First-principles data

| Crystal | Symmetry | System | expt. | Functional | Result |
|---|---|---|---|---|---|
| rhombohedral Sn$_2$AsSe | R-3m | - | - | DFT (r2SCAN) | ΔH$_f$ -0.2 eV per atom |
| tetragonal Sn$_8$GeSi | I-4 | - | - | PET-OMAD-S (machine-learned potential) | ΔH$_f$ 0.0 eV per atom |
| orthorhombic SrBaSb$_2$O$_4$Cl$_2$ | Amm2 | - | - | G0W0+BSE | binding energy E$_b$ of the lowest-energy direct exciton 0.703 eV; refractive index at 589 nm including excitonic effects 2.066 |
| ZrSnSe4 | C2/m | - | - | rVV10 | lowest optical phonon frequency at Γ (imaginary shown as negative) 24.38 cm-1 |
| MgLa2SiO6 | R-3 | - | - | SOGGA11 | CBM effective mass 0.79 m0 |
| monoclinic MoNbSi$_4$ | C2/m | 6 GPa | - | hybrid DFT (HSE06) | calculated energy band gap 0.0 eV |
| Zr2AlC | P63/mmc | on the lattice of Ta2AlC | - | DFT (r2SCAN) | calculated energy band gap 0.0 eV |
| tetragonal OsRbCsO$_4$ | I-4 | - | - | hybrid DFT (HSE06) | lowest optical phonon frequency at Γ (imaginary shown as negative) 53.06 cm-1 |
| orthorhombic YSeI | Pmmn | -1% (001) biaxial strain | - | DFT (LDA) | E(ε) − E(0) 1.791 meV atom⁻¹; mean biaxial stress (tension positive) -0.879 GPa |
| tetragonal InNaGeO$_4$ | I-4 | - | - | SevenNet-l3i5+D3(BJ) (machine-learned potential) | mean atomic volume 16 A^3/atom |
| NiGe | Pm-3m | - | NiGe (Pnma): volume 13.40 Å³/atom (diffraction) | r²SCAN+rVV10 | mean atomic volume 13 A^3/atom |
| monoclinic ScInNa$_2$SeS$_3$ | Pm | - | - | DFT-PBEsol | bulk modulus B 50 GPa |